Computed values

Crystal	Symmetry	Case	Method	Result	measured
Bi2Si3O9	P63/m	-	BSE on r2SCAN	linear dichroism of the O K edge 0.85 Mb; depth of the O K edge's first peak under the conduction band by the Bethe-Salpeter equation 0.4 eV	-
C15 Co2Hf	-	-	r2SCAN meta-GGA	formation energy -0.28 eV/atom	formation enthalpy -118 kJ/mol (by direct synthesis calorimetry)
Fe3CrV4O16	P2/m	-	r2SCAN+U, with HSE06's ε∞	highest vibration at Γ, with the longitudinal shift 1015 cm⁻¹; static birefringence 0.456	-
hexagonal Mg2SbN	No. 194	-	r2SCAN+rVV10	formation energy -0.70 eV/atom	-
triclinic Zn7Ba2F18	No. 2	-	HSE06 hybrid DFT	computed least direct gap 6.78 eV	-
TlSe-type GaInTe2	No. 140	-	Meep, on r2SCAN+rVV10	wire-grid extinction ratio at 248 nm 26.4 dB; wire-grid transmittance at 248 nm 48 %	-
thortveitite-type Ca2As2O7	-	-	HSE06 hybrid DFT	net magnetic moment 0.00 μB/atom	-
Ga2Si2O7	C2/m	no spin	r2SCAN+U+rVV10	computed band gap 4.56 eV	-
orthorhombic GaTiGe	No. 63	-	r2SCAN+rVV10	net magnetic moment 0.00 μB/atom	-
NiAs-type TiSb	-	(20-23) face	r2SCAN+rVV10	surface energy 1.28 J/m2	-
monoclinic TlSeS	No. 5	-	r2SCAN+rVV10	computed band gap 1.08 eV	-
rhombohedral In3S2	No. 166	-	r2SCAN+rVV10	shear modulus 21 GPa; Young's modulus 54 GPa	-
perovskite TiYO3	No. 62	-	r2SCAN+U	net magnetic moment 0.20 μB/atom	saturation moment per atom 0.16 μB (orthorhombic GdFeO3-type perovskite, single crystal, magnetometry)
brannerite-type Ti2ThO6	-	-	BSE on r2SCAN	linear dichroism of the O K edge 2.85 Mb; depth of the O K edge's first peak under the conduction band by the Bethe-Salpeter equation 1.3 eV	-
Rb2NiO2	I4/mmm	-	r2SCAN+U	shear modulus 13 GPa; Young's modulus 34 GPa	-
orthorhombic Au3NiY4	No. 25	-	the Boltzmann equation for a metal (r2SCAN, scaled by Ziman's formula, with PBEsol's spin-orbit correction)	phonon-limited resistivity at 77 K by Ziman's formula in r2SCAN, with any correction for spin-orbit coupling 6.17 μΩ cm	-
chalcopyrite CuInS2	I-42d	(101) surface	r2SCAN meta-GGA	surface energy 0.53 J/m2	-
monoclinic MoOF3	No. 14	(100) face	r2SCAN meta-GGA	surface energy 0.04 J/m2	-
Na3BP2	P21/c	-	HSE06 hybrid DFT	lattice thermal conductivity in its best direction at 300 K by the Boltzmann equation in HSE06 1.12 W/(m K)	-
cubic RhBiSe	No. 198	-	HSE06 hybrid DFT	computed band gap 0.71 eV	-
cubic InHfCu2	No. 225	-	r2SCAN, from the optical spectrum	plasma energy of the free electrons 5.59 eV	-
monoclinic In8Ra8O19	No. 8	-	r2SCAN meta-GGA	bulk modulus 85 GPa	-
α-Ge3N4	-	-	Meep, on r2SCAN with the gap of HSE06	efficiency of a flat lens's zone at 532 nm 34.2 %	-
orthorhombic Cd4Te3Se	No. 25	-	DD-r2SCANH with spin-orbit coupling	computed band gap 1.46 eV	-
orthorhombic SnAl2O5	No. 58	-	HSE06 hybrid DFT	computed band gap 4.37 eV	-
orthorhombic In4NiCa	No. 63	-	r2SCAN+rVV10	bulk modulus 65 GPa	-
tetragonal Rh3Ti2	No. 139	-	r2SCAN meta-GGA	net magnetic moment 0.00 μB/atom	-
A15 V3Ge	Pm-3n	-	r2SCAN, with independent particles	film's extinction coefficient k at 193 nm 2.14; film's refractive index n at 193 nm 1.81; thickness for an optical density of 3 at 193 nm 50 nm	-
monoclinic MgAg2SiS4	No. 7	-	HSE06 hybrid DFT	computed band gap 3.17 eV	-
rhombohedral CuSb3	No. 166	-	r2SCAN+rVV10	volume 23.7 Å³/atom	-
monoclinic Sb2AsS2	No. 12	temperature: 300	HSE06+D3	lattice thermal conductivity in its best direction at 300 K by the Boltzmann equation in HSE06 2.68 W/(m K); mean lattice thermal conductivity with one isotope of each element at 300 K by the Boltzmann equation in HSE06 1.41 W/(m K); share of the heat-carrying phonons' scattering that is by four-phonon collisions at 300 K by the Boltzmann equation in HSE06 26.0 %; free path beyond which half of the heat is carried at 300 K by the Boltzmann equation in HSE06 8.4 nm; lattice thermal conductivity along a at 300 K by the Boltzmann equation in HSE06 0.75 W/(m K); lattice thermal conductivity along b at 300 K by the Boltzmann equation in HSE06 2.68 W/(m K)	-
La3Si	Pnma	-	r2SCAN meta-GGA	density 5.61 g/cm³; energy above competing phases 1 meV/atom; cohesive energy 4.56 eV/atom; states at Fermi level 0.62 per eV per atom	-